{"compound": "monoclinic Ge2 N6 Sr5", "space_group": "C2/c", "method": "hybrid DFT (HSE06)", "theoretical band gap [eV]": 2.54}
{"compound": "cubic C16 Si15 W1", "space_group": "I4̄3m", "method": "r2SCANh", "theoretical band gap [eV]": 0.71}
{"compound": "wolframite-type GaTaO₄", "method": "hybrid DFT (HSE06)", "theoretical band gap [eV]": 5.20, "experimental value": "band gap = 4.61 eV (powder, diffuse reflectance)"}
{"compound": "InS", "space_group": "I4/mmm", "method": "HSE06 with spin-orbit coupling", "theoretical band gap [eV]": 0.62, "experimental value": "InS (orthorhombic, Pnnm): band gap = 2.11 eV (single crystal, 10 K, optical absorption)"}
{"compound": "α-quartz SiO₂", "method": "DD-RSH-CAM", "theoretical band gap [eV]": 10.86, "experimental value": "band gap = 9.0 eV (quartz, approximate)"}
{"compound": "tetragonal Si2 Te1", "space_group": "I4/mmm", "method": "hybrid DFT (HSE06)", "theoretical band gap [eV]": 0.00}
{"compound": "orthorhombic Ba2 Ge1 O4", "space_group": "Pnma", "method": "hybrid DFT (HSE06)", "theoretical band gap [eV]": 5.93}
{"compound": "orthorhombic Be1 Cu2 Sn1 Te4", "space_group": "Pmn2₁", "method": "r2SCAN+rVV10", "theoretical band gap [eV]": 0.00}
{"compound": "triclinic Ag2 Cr2 O7", "space_group": "P1̄", "method": "hybrid DFT (HSE06)", "theoretical band gap [eV]": 2.45}
{"compound": "rhombohedral Cl1 Gd1 H2", "space_group": "R3̄m", "method": "hybrid DFT (HSE06)", "theoretical band gap [eV]": 2.54}
{"compound": "triclinic Cd1 N16 Y7 Zr8", "space_group": "P1̄", "method": "DFT (r2SCAN)", "theoretical band gap [eV]": 0.00}
{"compound": "rhombohedral Bi6 O8 Se1", "space_group": "R3̄", "method": "hybrid DFT (HSE06)", "theoretical band gap [eV]": 2.86}
{"compound": "rhombohedral O3 Sn1 Sr1", "space_group": "R3̄", "method": "DD-RSH-CAM with spin-orbit coupling", "theoretical band gap [eV]": 6.08, "experimental value": "O3 Sn1 Sr1 (Pnma): band gap = 4.1 eV"}
{"compound": "hexagonal Ga5 S21 Y9", "space_group": "P6₃", "method": "hybrid DFT (HSE06)", "theoretical band gap [eV]": 2.40}
{"compound": "ReBe8Sn3Si4P16", "space_group": "I-4", "method": "hybrid DFT (HSE06)", "theoretical band gap [eV]": 1.10}
{"compound": "orthorhombic Lu24 Mg1 O48 Sr11", "space_group": "Imm2", "method": "hybrid DFT (HSE06)", "theoretical band gap [eV]": 4.75}
{"compound": "orthorhombic O5 Sr1 V2", "space_group": "Pmmn", "method": "hybrid DFT (HSE06)", "theoretical band gap [eV]": 3.34}
{"compound": "monoclinic Hg1 Se1 Sn1", "space_group": "P2₁/m", "method": "hybrid DFT (HSE06)", "theoretical band gap [eV]": 0.00}
{"compound": "body-centered cubic Ag₃PO₄", "method": "hybrid DFT (HSE06)", "theoretical band gap [eV]": 1.78}
{"compound": "orthorhombic Li1 Nd1 O6 Ti2", "space_group": "Pmc2₁", "method": "DFT (r2SCAN)", "remark": "4f levels left out", "theoretical band gap [eV]": 3.53}
{"compound": "wurtzite-stannite Cu₂ZnSiSe₄", "method": "hybrid DFT (HSE06)", "theoretical band gap [eV]": 1.72, "experimental value": "band gap = 2.2 eV (orthorhombic, wurtzite-derived)"}
{"compound": "monoclinic Cu2 In2 Mg1 S5", "space_group": "Cm", "method": "an optimally tuned hybrid with spin-orbit coupling", "theoretical band gap [eV]": 1.46}
{"compound": "monoclinic La2 Mn1 Ni1 O6", "space_group": "P2₁/c", "method": "hybrid DFT (HSE06)", "theoretical band gap [eV]": 2.92, "experimental value": "band gap = 1.4 eV"}
{"compound": "rhombohedral Ca1 O6 Pb2 Te1", "space_group": "R3̄", "method": "r2SCAN+rVV10", "theoretical band gap [eV]": 3.54}
{"compound": "monoclinic O3 S1", "space_group": "P2₁/c", "method": "hybrid DFT (HSE06)", "theoretical band gap [eV]": 7.49}
{"compound": "orthorhombic Se1 Sn1 Y2", "space_group": "Cmcm", "method": "hybrid DFT (HSE06)", "theoretical band gap [eV]": 0.00}
{"compound": "tetragonal La2 N1 Sb1", "space_group": "P4/nmm", "method": "hybrid DFT (HSE06)", "remark": "without spin-orbit coupling", "theoretical band gap [eV]": 0.13}
{"compound": "monoclinic Ge3 O32 Ti5 Zn16", "space_group": "C2/m", "system": "ISPIN = 1", "method": "r2SCANh", "theoretical band gap [eV]": 3.08}
{"compound": "Ca3In2O6", "space_group": "Pmc21", "method": "hybrid DFT (HSE06)", "theoretical band gap [eV]": 3.81}
{"compound": "monoclinic Ag1 Cu15 Mo8 O32", "space_group": "C2", "method": "r2SCANh", "theoretical band gap [eV]": 2.21}
{"compound": "Ruddlesden-Popper SrNdCoO₄", "space_group": "I4mm", "method": "hybrid DFT (HSE06)", "remark": "4f levels left out", "theoretical band gap [eV]": 2.91}
{"compound": "Sr24CrHf3O32", "space_group": "P4/mmm", "method": "hybrid DFT (HSE06)", "theoretical band gap [eV]": 2.86}